First-principles data

With optB86b-vdW, we obtain for 1T''-NbTe2 an electronic DOS in a window of about ±0.4 eV centered on the Fermi energy of 0.427 states/eV per atom.
Calculations on IrPtAl2 (Cmme) with HSE06 yield an electronic DOS in a window of about ±0.4 eV centered on the Fermi energy of 0.340 states/eV per atom, a Voigt–Reuss–Hill shear modulus of 89.69 GPa, a VRH Young's modulus of 236.4 GPa, a frequency of the highest optical mode at Γ in the computed cell of 422.5 1/cm, a ν_VRH of 0.318 and an isotropic aggregate VP of 5.091 km/s.
Calculations on ScTiB4 (P6/mmm) (superlattice with a 1 + 1 repeat) with r2SCAN yield an electronic DOS in a window of about ±0.4 eV centered on the Fermi energy of 0.237 states/eV per atom, a direction-averaged Drude plasma frequency of 5.345 eV, an in-plane Drude plasma frequency of 5.437 eV, a free-carrier plasma energy in the c direction of 5.154 eV, a ρ × λ (directional average) of 11.20 10⁻¹⁶ Ω m² and a (ρλ)_ab of 10.71 10⁻¹⁶ Ω m².
Calculations on V3Cr2W7 (Immm) (under biaxial strain of +3.6% in the (100) plane) with vdW-DF3-opt2 yield an electronic DOS in a window of about ±0.4 eV centered on the Fermi energy of 0.573 states/eV per atom.
Calculations on TaNb5N6 (P-62m) with r²SCAN+D3(BJ) yield an electronic DOS in a window of about ±0.4 eV centered on the Fermi energy of 0.187 states/eV per atom.
With LDA, we obtain for CrAu5 (C2/m) (remark: not the ground state) an electronic DOS in a window of about ±0.4 eV centered on the Fermi energy of 0.462 states/eV per atom, a spin polarisation near the Fermi level of 26.55 % and a max. atomic spin moment ms of 3.832 Bohr magnetons.
Calculations on Ba2SrCu3O6 (C2/m) (+2.4% biaxial strain in the (100) plane) with rev-vdW-DF2 (remark: doubtful: the average over energy may be far from the value at the Fermi level itself, and can even change the other way) yield an electronic DOS in a window of about ±0.4 eV centered on the Fermi energy of 0.338 states/eV per atom.
Calculations on Hf4Al2SiGe3 (Cm) with PBEsol yield an electronic DOS in a window of about ±0.4 eV centered on the Fermi energy of 0.388 states/eV per atom, a frequency of the highest optical mode at Γ in the computed cell of 407.5 1/cm and a ΔE_mix vs. Immm Hf2AlSi2 and Immm Hf2AlGe2 of 3.568 meV/atom.
Calculations on CrNi4 (I4/m) with MS-B86bl yield an electronic DOS in a window of about ±0.4 eV centered on the Fermi energy of 1.298 states/eV per atom.
With r²SCAN-L, we obtain for PtPd2 (P-3m1) an electronic DOS in a window of about ±0.4 eV centered on the Fermi energy of 1.722 states/eV per atom.
Calculations on W2ZnO4 (Fd-3m) with r²SCAN+SOC yield an electronic DOS in a window of about ±0.4 eV centered on the Fermi energy of 0.387 states/eV per atom.
Calculations on SbRuO3 (R3c) (in the SbCrO3 lattice) with r2SCAN yield an electronic DOS in a window of about ±0.4 eV centered on the Fermi energy of 0.539 states/eV per atom.
With WC, we obtain for B2 NiAl an electronic DOS in a window of about ±0.4 eV centered on the Fermi energy of 0.444 states/eV per atom.
With HSE06, we obtain for TiAlB4 (P6/mmm) (1 + 1 superlattice) an electronic DOS in a window of about ±0.4 eV centered on the Fermi energy of 0.201 states/eV per atom.
With r2SCAN, we obtain for FeNi2HgN (P4/mmm) an electronic DOS in a window of about ±0.4 eV centered on the Fermi energy of 0.541 states/eV per atom, a spin polarisation near the Fermi level of -34.30 % and a max. atomic spin moment ms of 2.584 Bohr magnetons.
Calculations on Ta4NbV2 (Cmmm) with TPSS yield an electronic DOS in a window of about ±0.4 eV centered on the Fermi energy of 0.991 states/eV per atom.
Calculations on Ta2Nb4MoW5 (I4/mmm) with r²SCAN+SOC yield an electronic DOS in a window of about ±0.4 eV centered on the Fermi energy of 0.720 states/eV per atom and a ΔE_mix vs. P4/mmm TaNb2Mo3 and P4/mmm TaNb2W3 of -0.362 meV/atom.
Calculations on GeTeSe (P3m1) with PBEsol yield an electronic DOS in a window of about ±0.4 eV centered on the Fermi energy of 0.578 states/eV per atom and a frequency of the highest optical mode at Γ in the computed cell of 185.0 1/cm.
Calculations on HfGe (Fm-3m) with HSE06 yield an electronic DOS in a window of about ±0.4 eV centered on the Fermi energy of 0.193 states/eV per atom.
Calculations on BaCuSnGe2 (I4mm) with HSE06 yield an electronic DOS in a window of about ±0.4 eV centered on the Fermi energy of 0.240 states/eV per atom, a frequency of the highest optical mode at Γ in the computed cell of 187.8 1/cm and a ΔE_mix vs. I4mm BaCuSn3 and I4mm BaCuGe3 of 24.72 meV/atom.
Calculations on Bi4Se3 (R-3m) (in the Sb4Se3 lattice) with rMS-RPBEl yield an electronic DOS in a window of about ±0.4 eV centered on the Fermi energy of 0.175 states/eV per atom.
Calculations on Ga2AlBi3 (Pmm2) (in the Ga2AlSb3 lattice) with r²SCAN+rVV10 yield an electronic DOS in a window of about ±0.4 eV centered on the Fermi energy of 0.047 states/eV per atom.
Calculations on Y5Pb2O12 (C2/m) with PBEsol yield an electronic DOS in a window of about ±0.4 eV centered on the Fermi energy of 0.758 states/eV per atom, a Voigt–Reuss–Hill shear modulus of 51.18 GPa, a VRH Young's modulus of 136.7 GPa, a ν_VRH of 0.336, an isotropic aggregate VP of 5.618 km/s and a vt (polycrystal) of 2.794 km/s.
Calculations on Ca3W2N6 (I4/mmm) (under biaxial strain of -1.2% in the (001) plane) with PBEsol yield an electronic DOS in a window of about ±0.4 eV centered on the Fermi energy of 0.099 states/eV per atom, a strain energy Es of 4.293 meV/atom and a mean in-plane stress σ∥ (positive = tensile) of -4.306 GPa.
With PBEsol, we obtain for Y6In2GaP3 (C2/m) an electronic DOS in a window of about ±0.4 eV centered on the Fermi energy of 0.493 states/eV per atom, a Voigt–Reuss–Hill shear modulus of 35.04 GPa, a VRH Young's modulus of 89.42 GPa, a frequency of the highest optical mode at Γ in the computed cell of 315.1 1/cm, a ΔE_mix vs. R-3m Y2InP and R-3m Y2GaP of 10.37 meV/atom and a ν_VRH of 0.276.
Calculations on LaSi2Ge3 (Imm2) with PBEsol yield an electronic DOS in a window of about ±0.4 eV centered on the Fermi energy of 0.432 states/eV per atom, a Voigt–Reuss–Hill shear modulus of 47.95 GPa, a VRH Young's modulus of 120.3 GPa, a frequency of the highest optical mode at Γ in the computed cell of 301.5 1/cm, a ΔE_mix vs. Immm LaGe5 and Immm LaSi5 of 9.609 meV/atom and a ν_VRH of 0.254.
With LDA, we obtain for PtGe2 (Pnnm) an electronic DOS in a window of about ±0.4 eV centered on the Fermi energy of 0.367 states/eV per atom.
With LDA, we obtain for Sr2Ru4Si2AsP (Amm2) an electronic DOS in a window of about ±0.4 eV centered on the Fermi energy of 0.442 states/eV per atom and a ΔE_mix vs. I4mm SrRu2SiP and I4mm SrRu2SiAs of 0.033 meV/atom.
With r²SCAN+SOC, we obtain for Ir6Zn3Al2Ga (Immm) (+3.6% shear strain between [001] and [010]) an electronic DOS in a window of about ±0.4 eV centered on the Fermi energy of 0.309 states/eV per atom.
Calculations on Mg4Nb2PdAu5 (I4/mmm) with r2SCAN yield an electronic DOS in a window of about ±0.4 eV centered on the Fermi energy of 0.455 states/eV per atom, a frequency of the highest optical mode at Γ in the computed cell of 306.8 1/cm and a ΔE_mix vs. P4/mmm Mg2NbPd3 and P4/mmm Mg2NbAu3 of -0.333 meV/atom.
Calculations on VCr (C2/c) with r2SCAN yield an electronic DOS in a window of about ±0.4 eV centered on the Fermi energy of 0.837 states/eV per atom.
Calculations on CsCl-type FeAl with LDA yield an electronic DOS in a window of about ±0.4 eV centered on the Fermi energy of 1.231 states/eV per atom, a spin polarisation near the Fermi level of -48.17 % and a max. atomic spin moment ms of 0.652 Bohr magnetons. As measured, it has an ordered moment of 0 μB (for Fe).